## tetragonal HfO$_2$, +2% uniaxial strain along [001]
revTPSS results
V/N: 11.2 Å³/atom
experiment: unstrained HfO2 (P21/c): volume 11.53 Å³/atom (diffraction)

## In1 N3 Si1 Zn1 in Cc, no. 9
DFT-r2SCAN results
V/N: 11.8 Å³/atom

## O4 S1 Zn1 in Pnma, no. 62
PET-MAD-S 1.6 (machine-learned potential) results
V/N: 11.4 Å³/atom
experiment: volume 11.48 Å³/atom (diffraction)

## cubic BaSnO3 in Pm-3m, -1.5% uniaxial strain along [001]
PBE+SOC results
V/N: 14.6 Å³/atom
experiment: unstrained BaSnO3 (Pm-3m): volume 13.87 Å³/atom (diffraction)

## GaSb-I
revTPSS results
V/N: 28.7 Å³/atom

## Ga3 In1 Se4 in P3m1, no. 156
PBE+D3 results
V/N: 26.3 Å³/atom

## Fe1 Mn1 Ni3 Pd3 in P4mm, no. 99, -1.5% biaxial strain in the (001) plane
MACE-MPA-0 (machine-learned potential) results
V/N: 13.1 Å³/atom

## Hf2TiVO8 in Cm, -1% biaxial strain in the (100) plane
SevenNet-0 (machine-learned potential) results
V/N: 13.3 Å³/atom